Computed values

Calculations on BiNbSe₄ [P6̄m2] with PBE+D3(BJ) (remark: without LO-TO splitting) yield a top optical phonon of 262 cm-1. Calculations on SiGe [R-3m] (+2% uniaxial strain along [11-20]) with DFT-PBEsol (remark: without LO-TO splitting) yield a top optical phonon of 476 cm-1. In the lab, Si0.5Ge0.5 (diamond-type random alloy, Fd-3m) shows a highest zone-centre phonon of 490 cm⁻¹ (film, 300 K, Raman scattering). With PET-OMAD-S+D3(BJ) (machine-learned potential), we obtain for InGaAl2Sb4 [P-4m2] (remark: without LO-TO splitting) a top optical phonon of 332 cm-1. Calculations on VCo₂Ge [Fm3̄m] with SevenNet-0 (machine-learned potential) (remark: without LO-TO splitting) yield a top optical phonon of 204 cm-1.